First-principles data

hexagonal InScS2 [P63/mmc, #194]
functional: r2SCAN
mean atomic volume: 23 Å3/atom

InB3N4 [Pm]
functional: PET-MAD-S 1.6 (machine-learned potential)
bulk modulus B_0: 228 GPa

cubic AlIrMnTa [F-43m, #216]
functional: PBEsol+DMFT
theoretical band-gap energy: 0.0 eV

HgZnTe2 [I-42d], at 4.5 GPa
functional: LDA
lowest zone-centre optic mode frequency (negative when imaginary): 19.59 cm-1

tetragonal ZrCs2Br5I [I4mm, #107], (100) plane strained biaxially by +0.8%
functional: r2SCAN
remark: without LO-TO splitting
ω_max(Γ): 225 cm-1

hexagonal Cu2YMg [P63/mmc, #194]
functional: HSE06
average DOS within approximately ±0.2 eV of the Fermi level: 0.565 states/eV per atom

RbKZn2P2 [P-3m1]
functional: HSE06
lowest zone-centre optic mode frequency (negative when imaginary): 55.79 cm-1

trigonal GaNbN2 [P3m1, #156]
functional: PBEsol
average DOS within approximately ±0.2 eV of the Fermi level: 0.397 states/eV per atom
⟨v_F⟩: 3.800 10⁵ m/s
Hill shear modulus: 60.54 GPa
Young's modulus (Voigt–Reuss–Hill average): 164.3 GPa
elastic constant C11: 284.4 GPa
elastic constant C12: 131.7 GPa

NbMo2Al9 [Fmmm]
functional: PET-OMAD-S (machine-learned potential)
remark: without LO-TO splitting
ω_max(Γ): 392 cm-1

L21 AlCo2Ta, -1.5% [110] uniaxial strain
functional: HSE06
magnetic moment: 0.5 Bohr magnetons per atom
lab value: unstrained AlCo2Ta (Fm-3m): saturation moment per atom 0.375 μB

triclinic ScYZnSSe3 [P1, #1], lattice fixed to that of ZnScInSSe3
functional: r2SCAN
mean distance to the closest neighbouring atom: 2.440 Å
average distance from the Y site to its 4 nearest neighbors: 2.675 Å

trigonal Be5CaP4 [P-3m1, #164]
functional: PET-OMat-S (machine-learned potential)
mean atomic volume: 14 Å3/atom